Computed values

Fe2MnPdNi4 [Pmmm] was studied in PBEsol (remark: not the ground state), where its mass density equals 9.148 g cm⁻³, its nearest-neighbor distance averaged over all atoms equals 2.472 Å, its unit cell dimension a equals 3.572 Å, its length of lattice vector b equals 3.577 Å, its length of lattice vector c equals 7.214 Å and its mean Mn-site bond distance (CN = 12) equals 2.590 Å.
SiC (carborundum) [P6_3/mmc] was studied in r2SCAN, where its mass density equals 4.010 g cm⁻³, its nearest-neighbor distance averaged over all atoms equals 2.025 Å, its unit cell dimension a equals 2.856 Å, its length of lattice vector c equals 4.702 Å and its d_min(Si–any atom) equals 2.025 Å. Experimentally, SiC (moissanite (hexagonal), P63mc) has a density of 3.2 g/cm³.
B2 RuSc [Pm-3m] was studied in PBE, where its mass density equals 7.313 g cm⁻³, its nearest-neighbor distance averaged over all atoms equals 2.782 Å, its unit cell dimension a equals 3.213 Å and its mean Sc-site bond distance (CN = 8) equals 2.782 Å. Experiment gives RuSc (Pm-3m) a density of 7.4 g/cm³ (B2) and a = 3.203 Å (experimental lattice constant quoted from earlier work).
Within PBEsol, Ga2Al2N3Sb [Pm] is found to have a mass density of 5.160 g cm⁻³, a nearest-neighbor distance averaged over all atoms of 2.010 Å, a unit cell dimension a of 5.750 Å, a length of lattice vector b of 3.271 Å, a length of lattice vector c of 6.112 Å and a conventional unit-cell parameter β of 90.14 °.
fct CoPt (ferromagnetic (100) planes stacked antiferromagnetically) was studied in PBEsol, where its mass density equals 16.45 g cm⁻³ and its nearest-neighbor distance averaged over all atoms equals 2.610 Å. In experiments on CoPt (phase not stated), the density is 15.7 g/cm³ (X-ray density).
Ti2NbCAs2 [P3m1] was studied in PBEsol, where its mass density equals 6.639 g cm⁻³, its nearest-neighbor distance averaged over all atoms equals 2.371 Å, its unit cell dimension a equals 3.317 Å, its length of lattice vector c equals 9.199 Å and its mean As-site bond distance (CN = 6) equals 2.597 Å.
Within PBEsol, ordered In0.75Ga0.25N [P-43m] (biaxially strained by +2.4% in the (110) plane) is found to have a mass density of 6.581 g cm⁻³, a nearest-neighbor distance averaged over all atoms of 2.060 Å, a shortest Ga–neighbor distance in the first coordination shell of 1.986 Å, a maximum first-shell Ga–neighbour separation r_max of 2.008 Å and an out-of-plane strain ε⊥ for the (110) orientation of -1.657 %.
Hf2Si2Ge3C [Fmm2] was studied in PBE, where its mass density equals 7.048 g cm⁻³, its nearest-neighbor distance averaged over all atoms equals 2.230 Å, its unit cell dimension a equals 5.376 Å, its length of lattice vector b equals 8.433 Å, its length of lattice vector c equals 13.37 Å and its average first-shell bond length around the Hf site equals 2.216 Å.
Within PBEsol, ordered Cs0.25Rb0.75H [Pm-3m] (+1.5% strain applied along the [110] axis) is found to have a mass density of 2.952 g cm⁻³, a nearest-neighbor distance averaged over all atoms of 3.012 Å, a shortest Rb–neighbor distance in the first coordination shell of 3.012 Å, a maximum first-shell Rb–neighbour separation r_max of 3.031 Å and an average transverse strain of -0.351 %.
Within PBE, SrCd2As2 [P-3m1] is found to have a mass density of 5.808 g cm⁻³, a nearest-neighbor distance averaged over all atoms of 2.843 Å, a unit cell dimension a of 4.516 Å, a length of lattice vector c of 7.484 Å and a mean As-site bond distance (CN = 7) of 2.963 Å. When it is measured, a = 4.46, c = 7.42 Å.
Within r2SCAN, Ta2F [Fmmm] is found to have a mass density of 13.22 g cm⁻³, a nearest-neighbor distance averaged over all atoms of 2.072 Å, a unit cell dimension a of 3.360 Å, a length of lattice vector b of 4.325 Å, a length of lattice vector c of 13.17 Å and a mean F-site bond distance (CN = 12) of 2.963 Å.
B2AsSb [P-4m2] was studied in PBEsol, where its mass density equals 5.764 g cm⁻³, its nearest-neighbor distance averaged over all atoms equals 2.141 Å, its unit cell dimension a equals 3.537 Å, its length of lattice vector c equals 5.027 Å and its mean B-site bond distance (CN = 4) equals 2.171 Å.
ZrTaC2 [Pmm2] was studied in PBE, where its mass density equals 9.774 g cm⁻³, its nearest-neighbor distance averaged over all atoms equals 2.281 Å, its unit cell dimension a equals 2.895 Å, its length of lattice vector b equals 3.151 Å, its length of lattice vector c equals 5.516 Å and its mean C-site bond distance (CN = 12) equals 2.670 Å.
PbGe2ZrTe5 [P3m1] was studied in rev-vdW-DF2, where its mass density equals 6.579 g cm⁻³, its nearest-neighbor distance averaged over all atoms equals 2.891 Å, its unit cell dimension a equals 4.126 Å, its length of lattice vector c equals 18.52 Å and its mean Zr-site bond distance (CN = 6) equals 2.947 Å.
InSbTe3 [C2/m] was studied in PBE+D3(BJ), where its mass density equals 6.673 g cm⁻³, its nearest-neighbor distance averaged over all atoms equals 2.976 Å, its unit cell dimension a equals 19.87 Å, its length of lattice vector b equals 4.287 Å, its length of lattice vector c equals 7.304 Å and its conventional unit-cell parameter β equals 97.79 °.
SnMoS4 [P2/m] was studied in rev-vdW-DF2, where its mass density equals 4.601 g cm⁻³, its nearest-neighbor distance averaged over all atoms equals 2.448 Å, its unit cell dimension a equals 5.501 Å, its length of lattice vector b equals 3.451 Å, its length of lattice vector c equals 6.523 Å and its conventional unit-cell parameter β equals 92.17 °.
WLi [Pmma] was studied in r2SCAN, where its mass density equals 9.853 g cm⁻³, its nearest-neighbor distance averaged over all atoms equals 2.547 Å, its unit cell dimension a equals 4.657 Å, its length of lattice vector b equals 2.552 Å, its length of lattice vector c equals 5.412 Å and its mean Li-site bond distance (CN = 12) equals 2.891 Å.
Within PBEsol, SnSi2 [P3m1] is found to have a mass density of 3.947 g cm⁻³, a nearest-neighbor distance averaged over all atoms of 2.467 Å, a unit cell dimension a of 4.104 Å, a length of lattice vector c of 10.09 Å and a mean Sn-site bond distance (CN = 4) of 2.558 Å.
Within LDA, K2O (potassium monoxide) [Fm-3m] is found to have a mass density of 2.626 g cm⁻³, a nearest-neighbor distance averaged over all atoms of 2.684 Å, a unit cell dimension a of 6.200 Å and a mean O-site bond distance (CN = 8) of 2.684 Å. In the lab, K2O (Fm-3m) shows a density of 2.32 g/cm³ (cubic, 298 K) and a = 6.449 Å (antifluorite).
Within r2SCAN, ordered Sn0.75Si0.25 [P-4m2] is found to have a mass density of 5.136 g cm⁻³, a nearest-neighbor distance averaged over all atoms of 2.686 Å, a unit cell dimension a of 4.435 Å, a length of lattice vector c of 6.317 Å and a mean Sn-site bond distance (CN = 4) of 2.750 Å.
Within PBEsol, RuNi3GeSi3 [Pm] is found to have a mass density of 7.185 g cm⁻³, a nearest-neighbor distance averaged over all atoms of 2.319 Å, a unit cell dimension a of 5.424 Å, a length of lattice vector b of 3.076 Å, a length of lattice vector c of 6.013 Å and a conventional unit-cell parameter β of 90.15 °.
Within r2SCAN, Sr2NbPbO6 [P4/mmm] is found to have a mass density of 6.287 g cm⁻³, a nearest-neighbor distance averaged over all atoms of 2.197 Å, a unit cell dimension a of 6.016 Å, a length of lattice vector c of 4.170 Å and a mean Pb-site bond distance (CN = 6) of 2.232 Å.
Within r2SCAN, InC [Fm-3m] is found to have a mass density of 7.637 g cm⁻³, a nearest-neighbor distance averaged over all atoms of 2.398 Å, a unit cell dimension a of 4.796 Å and a mean In-site bond distance (CN = 6) of 2.398 Å.
PdTe2 (palladium ditelluride) [Pa-3] was studied in PBE, where its mass density equals 8.022 g cm⁻³, its nearest-neighbor distance averaged over all atoms equals 2.767 Å, its unit cell dimension a equals 6.690 Å and its mean Te-site bond distance (CN = 4) equals 2.819 Å. Measurements on PdTe2 (Cd(OH)2 (C6) type, P-3m1) find a density of 8.3 g/cm³ (single crystal, X-ray density).